First-principles data

| compound | symmetry | case | method | remark | result | expt. |
|---|---|---|---|---|---|---|
| ordered Na₁.₅Li₁.₅Bi | #156 | - | r²SCAN | doubtful: it includes the strain energy of another functional's geometry | ΔHf -0.5 eV atom⁻¹ | - |
| gadolinium molybdenum silicide (Gd₂Mo₄Si₅) | #72 | - | PBE+U | - | a 8.052 angstrom; b-axis length 17.10 angstrom; length of lattice vector c 5.292 angstrom | - |
| yttrium iron aluminum silicide (YFe₃AlSi) | #194 | - | MACE-MPA-0 (machine-learned potential) | - | mean atomic volume 15 Å^3/atom | - |
| tungsten molybdenum nitride (W₄Mo₃N₇) | #156 | - | GGA-PBE | doubtful: it includes the strain energy of another functional's geometry | ΔHf -0.2 eV atom⁻¹ | - |
| WMoO6 | Cmmm | - | GGA-PBE | - | mean atomic volume 15 Å^3/atom | - |
| Al₂GaPAs₂ | #156 | - | HSE06@PBE | - | calculated direct band gap 1.892 eV | - |
| FeMn₃Zn₄ intermetallic | #123 | - | LAK | - | near-Fermi-level density of states (DOS, window half-width ≈ 0.2 eV) 0.501 states/eV per atom; spin polarisation near the Fermi level -40.83 %; largest on-site spin moment 3.617 Bohr magnetons | - |
| Mn₂BiSbO₆ | #8 | - | GGA-PBE | - | ΔHf -1.4 eV atom⁻¹ | - |
| AgAl₃ intermetallic | #166 | on the lattice of NiAl3 | GGA-PBE | - | Fermi-surface average of vF 9.110 10⁵ m/s; Drude plasma energy ħω_p averaged over directions 9.440 eV; basal-plane Drude plasma energy ħω_p 10.03 eV; ħω_p,c 8.145 eV; orientation-averaged ρλ product 6.767 10⁻¹⁶ Ω m²; product of resistivity and electron mean free path in the ab plane 6.218 10⁻¹⁶ Ω m² | - |
| GaAlP2 | R3m | -3.6% biaxial strain in the (0001) plane | GGA-PBEsol | - | mean atomic volume 19 Å^3/atom | - |
| ordered In₀.₂₅Ga₀.₇₅N | #6 | - | PBE+D3 | - | electron effective mass m* 0.11 m_0 | - |
| NbSSe | #186 | - | PBE+D3(BJ) | - | ΔHf -1.0 eV atom⁻¹ | - |
| H₄PF | #186 | - | PET-OMAD-S (machine-learned potential) | - | mean atomic volume 15 Å^3/atom | - |
| hafnium molybdenum oxide (HfMoO₅) | #6 | +3% uniaxial strain along [100], other dimensions held | GGA-PBE | - | avg. NN distance rNN 1.890 angstrom; minimum first-shell distance around O 1.789 angstrom; largest O–ligand distance in the first coordination shell 2.287 angstrom | - |
| SnPbSTe | #25 | +1% biaxial strain in the (001) plane | LDA | - | a 4.303 angstrom; b-axis length 6.130 angstrom; length of lattice vector c 4.472 angstrom; crystallographic density Dx 6.836 g/cm³; avg. NN distance rNN 2.900 angstrom; minimum first-shell distance around S 2.727 angstrom | - |
| CdS | P63mc | on the lattice of CdSe | BLYP | - | Voigt–Reuss–Hill shear modulus 16.84 GPa; Young's modulus E in the Hill approximation 40.75 GPa; elastic stiffness constant C11 47.80 GPa; elastic stiffness constant C12 13.35 GPa; elastic stiffness constant C13 9.40 GPa | unstrained CdS (P63mc): shear modulus = 15 GPa, Young's modulus = 45 GPa, C11 = 84.32 GPa (quoted from Bolef et al.), C13 = 47.9 GPa; unstrained CdS (hexagonal, P63mc): C12 = 53.2 GPa (single crystal, constant electric field) |
| WTeO6 | P21 | - | GGA-PBEsol | - | electron effective mass m* 0.56 m_0 | - |
| gadolinium yttrium arsenide (GdYAs₂) | #166 | - | r²SCAN | - | net magnetization 1.8 μB/atom | - |
| gallium monoselenide (GaSe) | - | ultrathin sheet | r²SCAN | - | lowest q = 0 optical phonon frequency ν_opt (minus sign if imaginary) 58.74 cm^-1 | - |
| ordered Sn₀.₂₅Si₀.₇₅ | #160 | - | GW (G₀W₀@PBEsol) | - | calculated energy band gap 0.6 eV | - |
| C₃Si₅ | #35 | - | GGA-PBEsol | - | ΔHf 0.4 eV atom⁻¹ | - |
| NbSiC₂ | #6 | - | PET-OMAD-S (machine-learned potential) | - | mean atomic volume 12 Å^3/atom | - |
| Zn₆Se₅Te | #156 | - | PET-OMat-S (machine-learned potential) | - | elastic stiffness constant C44 21.12 GPa; VRH Poisson's ratio 0.295; polycrystalline longitudinal sound velocity 4.083 km/s; polycrystalline shear wave velocity 2.201 km/s; elastic Debye temperature θD 251.5 K | - |
| Hg3Sb | Pmmm | at 4 GPa | GGA-PBEsol | doubtful: the cells may differ in a second way, such as a distortion that only some of them made, so their differences needn't come from the stated change | a 3.153 angstrom; b-axis length 5.385 angstrom; length of lattice vector c 5.385 angstrom; avg. NN distance rNN 3.120 angstrom; minimum first-shell distance around Sb 3.120 angstrom; largest Sb–ligand distance in the first coordination shell 3.153 angstrom | - |